Calculated properties

monoclinic CuFeO(AsO$_4$) (space group C2/c) / hybrid DFT (HSE06) / mean atomic volume: 12 Å3/atom
rhombohedral KAlTiO$_4$ (space group R3) / r2SCANh / mean atomic volume: 17 Å3/atom
monoclinic Y$_6$Se$_{11}$ (space group Pm) / DFT (r2SCAN) / mean atomic volume: 24 Å3/atom
orthorhombic Ca$_2$AuBi (space group Cmcm) / DFT (PBE) / mean atomic volume: 28 Å3/atom
Ti2Ta2AlC3 (space group P63/mmc) / DFT (r2SCAN) / mean atomic volume: 12 Å3/atom
orthorhombic Li$_2$BeTiO$_4$ (space group C222$_1$) / DFT (r2SCAN) / mean atomic volume: 10 Å3/atom
cubic MgSO$_4$ (space group P-43m) / hybrid DFT (HSE06) / mean atomic volume: 11 Å3/atom [measured: MgSO4 (Pnma): volume = 11.35 Å³/atom (293 K, diffraction)]
orthorhombic Li$_6$PtS$_2$ (space group Immm) / DFT (PBE) / mean atomic volume: 16 Å3/atom
rhombohedral MgIn$_2$Te$_4$ (space group R-3m) / r2SCAN+rVV10 / mean atomic volume: 34 Å3/atom
tetragonal SrOs$_2$As$_2$ (space group I4/mmm), spin polarisation off / DFT (r2SCAN) / mean atomic volume: 20 Å3/atom
TaNSe (space group P213) / DFT (r2SCAN) / mean atomic volume: 15 Å3/atom
Si4B2O11 (space group I-4m2) / DFT (PBE) / mean atomic volume: 25 Å3/atom
tetragonal SrPtAl$_3$ (space group I4mm) / r2SCAN+rVV10 / mean atomic volume: 21 Å3/atom
orthorhombic CoAlGe (space group Pnma) / DFT (r2SCAN) / mean atomic volume: 14 Å3/atom
orthorhombic ScNiAl (space group Cmcm) / DFT (PBE) / mean atomic volume: 16 Å3/atom
CsBiSe2 (space group C2/c) / r2SCAN+rVV10 / mean atomic volume: 40 Å3/atom